DFT results

With DFT-PBEsol, we obtain for Mo2W [No. 164] ((0001)-plane biaxial strain: +0.5%) (remark: without LO-TO splitting) a highest zone-center phonon frequency of 237 cm⁻¹. With DFT-PBEsol, we obtain for hexagonal Li3P [No. 194] (+1% biaxial strain in (11-20), no Poisson relaxation) (remark: without LO-TO splitting) a highest zone-center phonon frequency of 475 cm⁻¹. With SevenNet-l3i5 (machine-learned potential), we obtain for Pt2Cu3Al3 [P-6m2] (remark: without LO-TO splitting) a highest zone-center phonon frequency of 364 cm⁻¹. With DFT-PBE, we obtain for ZnSe [P63mc] (remark: without LO-TO splitting) a highest zone-center phonon frequency of 234 cm⁻¹. In experiments on ZnSe (zinc blende, F-43m), the highest zone-centre phonon is 205 cm⁻¹ (powder, 300 K, Raman scattering). With DFT-PBEsol, we obtain for orthorhombic perovskite HfSrO3 [No. 62] (remark: without LO-TO splitting) a highest zone-center phonon frequency of 811 cm⁻¹. With DFT-PBEsol, we obtain for GaAl2 [P-3m1] (+3% uniaxial strain along [0001]) (remark: without LO-TO splitting) a highest zone-center phonon frequency of 242 cm⁻¹. With MACE-MPA-0 (machine-learned potential), we obtain for Lu2Y2La2O9 [No. 156] (remark: without LO-TO splitting) a highest zone-center phonon frequency of 542 cm⁻¹. With PET-OMat-S (machine-learned potential), we obtain for SnSi4C5 [I-4m2] (remark: without LO-TO splitting) a highest zone-center phonon frequency of 858 cm⁻¹. Calculations on FePd [No. 221] with DFT-PBEsol (remark: not the ground state; without LO-TO splitting) yield a highest zone-center phonon frequency of 184 cm⁻¹. With PET-MAD-S 1.6 (machine-learned potential), we obtain for Hg3CdSTe3 [No. 25] (remark: without LO-TO splitting) a highest zone-center phonon frequency of 228 cm⁻¹. With DFT-PBEsol, we obtain for a sheet of GeSe (+2.25% uniaxial strain along a shortest lattice vector, other dimensions held) (remark: without LO-TO splitting) a highest zone-center phonon frequency of 239 cm⁻¹. With r2SCAN+D4, we obtain for AuBr [P42/ncm] (-4.5% uniaxial strain along [100]) (remark: without LO-TO splitting) a highest zone-center phonon frequency of 242 cm⁻¹.